Computed values

We ran GGA-PBE on RbSrCl3 in Cmcm and found that its ⟨ε_∞⟩ is 2.534 and its directionally averaged long-wavelength refractive index is 1.592.
We ran r²SCAN on A-type lutetium(III) oxide in P-3m1 and found that its ⟨ε_∞⟩ is 4.227, its directionally averaged long-wavelength refractive index is 2.056 and its extraordinary minus ordinary refractive index is -0.046. Measurements on Lu2O3 (Ia-3) find an electronic permittivity of 4 and a refractive index of 1.9349 (single crystal, at 589.3 nm, small-prism refractometry).
We ran GGA-PBEsol on CaGeN2 in I-42d and found that its ⟨ε_∞⟩ is 5.659.
We ran GGA-PBEsol on K3NaTe2O8 in P-3m1 and found that its ⟨ε_∞⟩ is 2.791, its directionally averaged long-wavelength refractive index is 1.671 and its extraordinary minus ordinary refractive index is 0.022.